Simulation summary

## cubic Sc4P3Se in Pm-3m
HSEsol results
density of states within about 0.4 eV of the Fermi level: 0.172 states/eV per atom
shear modulus (Hill average): 75.53 GPa
Young's modulus (Hill average): 183.9 GPa
elastic constant C11: 247.6 GPa
elastic constant C12: 38.95 GPa
elastic constant C44: 60.71 GPa

## orthorhombic BaSrSi in Pnma, neutral v_{Sr} defect, 24 atoms per supercell
SOGGA11 results
remark: doubtful: the moment doesn't fit the electron count, so bands are partly filled on this k-mesh
computed widest gap near the Fermi level: 0.354 eV
computed gap between filled and empty levels: 0.000 eV

## tetragonal FeNiZn2 in P4/mmm
DFT (PBEsol) results
remark: without LO-TO splitting
highest zone-center phonon frequency: 272 cm⁻¹

## monoclinic La4N2O3 in C2/m, (010) surface plane, thickness t = 3.7 Å
HSE12 results
computed smallest direct gap: 2.489 eV

## monoclinic Sb2STe2 in P2/m
r2SCAN+D3(BJ) results
remark: doubtful: the gap is so narrow that the bands may be inverted
mean electron effective mass: 0.19 electron masses

## tetragonal SrCu2B2O6 in I4/mcm
r2SCAN meta-GGA results
remark: not the ground state
lattice constant a: 9.016 Å
lattice constant c: 6.645 Å
experimental value: a = 9.001, c = 6.655 Å (diffraction)

## CmO in Fm-3m
TM results
remark: not the ground state
net magnetic moment: 3.31 μB per atom

## tetragonal BaAu2Ga2 in I4/mmm, neutral v_{Ga} defect, 25 atoms per supercell
r2SCAN+SOC results
density of states within about 0.4 eV of the Fermi level: 0.508 states/eV per atom

## tetragonal Mg3Sc4Hf in P4/mmm, (110) surface plane, thickness t = 4.5 Å
r2SCAN meta-GGA results
surface energy: 1.15 J/m²

## tetragonal HfPd14Ag in P4/mmm, neutral Hf_{Pd} defect (site 2 of 5), 32 atoms per supercell
r2SCAN-L results
remark: doubtful
density of states within about 0.4 eV of the Fermi level: 0.921 states/eV per atom

## tetragonal Sc2TiNbGe2 in P-4m2, (001) surface plane, thickness t = 22.0 Å
DFT (PBEsol) results
work function: 2.92 eV

## orthorhombic GaAlSb2 in C222
optB88-vdW results
density of states within about 0.4 eV of the Fermi level: 0.377 states/eV per atom

## monoclinic Ti3Rh6Fe2Co in C2/m
DFT (PBEsol) results
energy of mixing from TiRh2Co and TiRh2Fe in the P4/mmm structure: -2.245 meV/atom
Poisson's ratio (Hill average): 0.288
longitudinal speed of sound in a polycrystal: 6.156 km/s
transverse speed of sound in a polycrystal: 3.359 km/s
elastic Debye temperature: 473.1 K

## tetragonal UFe2Si2 in I4/mmm, (100) surface plane, thickness t = 7.8 Å
SOGGA results
remark: doubtful
work function: 4.35 eV

## rhombohedral In2Ga2Al3N7 in R3m, neutral v_{N} defect (site 4 of 7), 42-atom supercell, referenced to the pure elements
DFT (PBEsol) results
formation energy: 1.57 eV

## tetragonal Au5Ni4 in I4/mmm
DFT (PBEsol) results
density of states within about 0.4 eV of the Fermi level: 1.435 states/eV per atom
spin polarisation near the Fermi level: -26.20 %
largest spin moment on one atom: 0.244 μB

## gahnite (ZnAl2O4)
r2SCAN+rVV10 results
computed widest gap near the Fermi level: 4.726 eV
computed gap between filled and empty levels: 4.726 eV

## GaB4P5 in R3m
DFT-LDA results
density of states within about 0.4 eV of the Fermi level: 0.093 states/eV per atom

## rhombohedral Fe3Co2Ni2 in R3m, (11-20) surface plane, thickness t = 4.9 Å
PET-OMat-S (machine-learned potential) results
surface energy: 2.35 J/m²

## calcite-type InBO3
DFT (PBEsol) results
volume: 10.5 Å³ per atom
experimental value: volume = 10.36 Å³/atom (296 K, diffraction)

## monoclinic WMo2Al8 in C2/m, (100) surface plane, thickness t = 13.5 Å
r2SCAN meta-GGA results
mean distance to the nearest neighbour: 2.617 Å
distance between the film's outermost nuclei: 12.95 Å
shortest distance between two atoms: 2.538 Å

## triclinic MoW8Ir3Pt3Al9 in P1
HSE06 hybrid DFT results
remark: doubtful: the cell isn't fully relaxed
computed band gap: 0.00 eV

## V2W3N5 in Cm, neutral O interstitial, 30-atom cell
DFT (PBEsol) results
density of states within about 0.4 eV of the Fermi level: 0.452 states/eV per atom

## trigonal TaNbW2Co12 in P3m1, neutral v_{W} defect (site 2 of 2), 48 atoms per supercell
PBEsol+DMFT results
largest lasting moment of a d shell in the paramagnet: 0.501 μB
largest instantaneous moment of a d shell: 1.735 μB